Simulation summary

Compound, Symmetry, Case, experiment, Functional, Remark, Result
NbTi3O8, C2/m, -, -, r²SCAN, -, minimum Nb–neighbor distance d_min 1.993 angstrom
Sc3AlN, Pm-3m, on the lattice of Sc3InN, -, r²SCAN, -, calculated band gap 0.00 eV
InAlP2, R3m, -1% biaxial strain in the (0001) plane, -, GGA-PBE, -, unit-cell parameter a 4.009 angstrom; cell parameter along the c axis 80.00 angstrom; density ρ 3.646 g/cm³; ⟨d_NN⟩ 2.436 angstrom; smallest first-neighbour distance of indium 2.513 angstrom; longest center-to-vertex distance in the In coordination polyhedron 2.579 angstrom
CsBrF, I4/mmm, -0.75% biaxial strain in the (001) plane, -, GGA-PBEsol, -, average electron effective mass 1.28 mₑ
Hf2Nb3CN4, Cm, -, -, PET-MAD-S 1.6 (machine-learned potential), -, shear modulus (VRH average) 136.7 GPa; E_VRH 344.9 GPa; ν (Hill average) 0.261; longitudinal wave velocity of the polycrystalline aggregate 6.422 km/s; transverse wave speed c_T in a polycrystalline solid 3.651 km/s; elastic-constant Debye temperature T_D 537.0 K
Hf4SO7, P1, -, -, SevenNet-l3i5 (machine-learned potential), without LO-TO splitting, highest-frequency Γ mode without LO–TO splitting 687 cm⁻¹
Ti3Mn3Sn2, P-6m2, -, -, revTPSS, doubtful, magnetic moment per atom 0.50 μ_B/atom
orthorhombic tridymite (SiO2), C2221, -, "a = 5.034, b = 8.755, c = 8.212 Å (diffraction, on the paper's own axes), density = 2.26 g/cm³ (α-tridymite, natural mineral)", GGA-PBE, -, unit-cell parameter a 5.048 angstrom; unit-cell parameter b 8.920 angstrom; cell parameter along the c axis 8.386 angstrom; density ρ 2.114 g/cm³; ⟨d_NN⟩ 1.620 angstrom; minimum Si–neighbor distance d_min 1.616 angstrom
BaHfInSi2, Cmmm, -, -, GGA-PBE, -, average volume per atom 24.5 Å³ per atom
α-Co, P6_3/mmc, "+2.4% biaxial strain in the (0001) plane, other dimensions held", -, GGA-PBEsol, -, lowest zone-center optical phonon frequency (negative if imaginary) 152.0 cm⁻¹
ordered MoSe1.75S0.25, -, 2D slab, -, PBE0@PBE, -, calculated minimum vertical band gap 2.717 eV
Ti2W3, Fmmm, -2.25% biaxial strain in the (010) plane, -, WC, -, density of states within about 0.2 eV of the Fermi energy 1.083 states/eV per atom
Sn3SiO8, Cmmm, -, -, GW (G₀W₀@PBEsol), -, calculated band gap 2.98 eV
EuInO2Cl, Cmcm, -, -, PBE+U, -, magnetic moment per atom 1.40 μ_B/atom
GaAlNP, R3m, -, -, GGA-PBE, -, calculated band gap 0.00 eV
YInGeSiO7, P1, -1% biaxial strain in the (001) plane, -, GGA-PBE, -, strain-induced change in total energy 1.771 meV per atom; average in-plane stress (tensile positive) -1.931 GPa
ordered ZnS0.6Te0.4, R3m, -3% uniaxial strain along [11-20], -, PET-MAD-S 1.6 (machine-learned potential), -, average volume per atom 22.7 Å³ per atom
SrBaHf2O6, P4/mmm, +0.8% biaxial strain in the (110) plane, -, GGA-PBE, -, lowest zone-center optical phonon frequency (negative if imaginary) 26.87 cm⁻¹
WSiC2, P3m1, -, -, PET-OMat-S (machine-learned potential), -, formation energy from the elements 0.21 eV per atom
ordered TiSi0.5Ge0.5, P2/m, -1.2% uniaxial strain along [100], -, GGA-PBE, -, unit-cell parameter a 2.840 angstrom; unit-cell parameter b 3.805 angstrom; cell parameter along the c axis 5.762 angstrom; density ρ 5.320 g/cm³; ⟨d_NN⟩ 2.625 angstrom; smallest first-neighbour distance of silicon 2.605 angstrom
InB2P3, Imm2, -, -, GGA-PBEsol, -, density of states within about 0.2 eV of the Fermi energy 0.060 states/eV per atom
MgCd2ZnTe4, P3m1, -, -, PET-OMat-S+D3(BJ) (machine-learned potential), -, average volume per atom 32.6 Å³ per atom
MgCrO4, Cmcm, -2% uniaxial strain along [001], -, GGA-PBEsol, -, longest center-to-vertex distance in the Mg coordination polyhedron 2.083 angstrom; mean transverse normal strain 0.372 %
KBiHf2O6, I-42m, -, -, GGA-PBEsol, -, average volume per atom 13.3 Å³ per atom